First-principles data

Ru2VGe (space group Fm-3m); PBE0; volume 13.3 Å³/atom
monoclinic cesium bismuth telluride (space group No. 12); PBE0; volume 38.0 Å³/atom; vs experiment: volume = 36.49 Å³/atom (293 K, diffraction)
VMoO5 (space group P4/n); revTPSS; volume 14.0 Å³/atom; vs experiment: volume = 13.30 Å³/atom (diffraction)
antifluorite sodium telluride; RPBE; volume 34.5 Å³/atom; vs experiment: volume = 32.60 Å³/atom (diffraction)
monoclinic TlAsSe2 (space group No. 14); HSEsol; volume 27.2 Å³/atom; vs experiment: volume = 27.29 Å³/atom (293 K, diffraction)
L12 TiRh3; r2SCAN+D3; volume 13.7 Å³/atom; vs experiment: volume = 13.96 Å³/atom (diffraction)
tetragonal TlS (space group I4/mcm); PBEsol; volume 25.3 Å³/atom; vs experiment: volume = 25.76 Å³/atom (diffraction)
zinc-blende beryllium sulfide; r2SCAN+rVV10; volume 14.3 Å³/atom
huntite-type gadolinium iron borate; rev-vdW-DF2; volume 10.1 Å³/atom; vs experiment: volume = 9.87 Å³/atom (297 K, diffraction)
YbP (space group Fm-3m); HSE06; volume 22.3 Å³/atom; vs experiment: volume = 21.39 Å³/atom (diffraction)
cubic Ca3Cr2Si3O12 (space group No. 230); HSEsol; volume 10.5 Å³/atom; vs experiment: volume = 10.79 Å³/atom (diffraction)
C15 TaV2 (space group Fd-3m); PBE0; volume 14.8 Å³/atom; vs experiment: volume = 15.29 Å³/atom (diffraction)